HSE06 run on tristrontium tellurate (R-3, No. 148) finished: calculated band gap = 4.6 eV
r2SCAN run on CsPt5InTe2 (P4/mmm, No. 123) finished: bulk modulus = 58 GPa
r2SCAN run on NaPtGa2 (R-3m, No. 166) finished: shear modulus = 23 GPa, Young's modulus = 58 GPa
r2SCAN+rVV10 run on CsLiLa2Th5Sb8 (P3m1, No. 156) finished: volume = 34 Å³/atom
r2SCAN run on Sm2ReBC(011) slab (Pnma, No. 62) finished: work function = 2.0 eV
r2SCAN+U run on vanadium(II) phosphate (P21/c, No. 14) (remark: the magnetic order is undecided) finished: net magnetic moment = 0.2 μB/atom
HSE06 run on Cu2ZnSe2 (P-4m2) finished: calculated band gap = 0.6 eV
HSE06 run on NaSr2Y2Ge2O8(AsO4) (I41/acd, No. 142) finished: volume = 14 Å³/atom
a learned potential, on slabs that it relaxed and DFT didn't run on Bi6Zr5Se16 (C2/m, No. 12) finished: mean surface energy of the equilibrium shape, from slabs that a learned potential relaxed and DFT didn't = 0.44 J/m², share of the equilibrium shape on its main form of face, from slabs that a learned potential relaxed and DFT didn't = 38 %, flatness of the equilibrium shape, from slabs that a learned potential relaxed and DFT didn't = 1.64, elongation of the equilibrium shape, from slabs that a learned potential relaxed and DFT didn't = 1.09, sphericity of the equilibrium shape, from slabs that a learned potential relaxed and DFT didn't = 0.88
r2SCAN run on BiZnCl4 (P4/nnc, No. 126), neutral Bi monovacancy (V_Bi), under bismuth-rich conditions finished: formation energy = 2.1 eV
r2SCAN run on NaCa2Ta3O10 (P21, No. 4) finished: net magnetic moment = 0.0 μB/atom
r2SCAN run on Ra2BaSrRu2O9 (P63/mmc), interstitial He finished: change of the cell's net moment with one He atom added = 0.00 μB
r2SCAN run on MnPd4I (I4/mmm, No. 139) finished: shear modulus = 18 GPa, Young's modulus = 48 GPa
r2SCAN run on HfB2O5 (C2/c, No. 15) finished: bulk modulus = 107 GPa; vs measured: HfB2O5 (P21/c): bulk modulus 223 GPa (single crystal, synchrotron single-crystal X-ray diffraction in a diamond anvil cell)
r2SCAN run on TiIrGe (Pnma), (210) surface finished: surface energy = 1.7 J/m2
r2SCAN run on ordered Zn2Ga0.5Al0.5AsSe2 (Pmm2, No. 25) finished: shear modulus = 34 GPa, Young's modulus = 88 GPa
HSE06 run on RbSr3Cu11CoO16 (Cm, No. 8) finished: net magnetic moment = 0.1 μB/atom
r2SCAN run on FeCoB2 (Pmc21, No. 26) (remark: the magnetic order is undecided) finished: net magnetic moment = 0.0 μB/atom
r2SCAN+rVV10 run on beryllium chromate(100) slab (I-4, No. 82) finished: semilocal ionisation energy = 9.17 eV, semilocal electron affinity = 6.23 eV
LDA run on TiGe2 (Cmcm) finished: calculated band gap = 0.0 eV; vs measured: TiGe2 (Fddd): band gap 0 eV (metallic, no gap)
r2SCAN run on La3TaS7 (P63, No. 173) finished: shear modulus = 22 GPa, Young's modulus = 59 GPa
r2SCAN+rVV10 run on AgTa3S6 (P63/mcm, No. 193) finished: density = 7.06 g/cm³, cohesive energy = 5.74 eV/atom, states at Fermi level = 0.463 per eV per atom
r2SCAN+rVV10 run on Ta12SnSe3 (P4mm, No. 99) finished: bulk modulus = 105 GPa
r2SCAN run on LaMoN3 (C2/c, No. 15) finished: bulk modulus = 90 GPa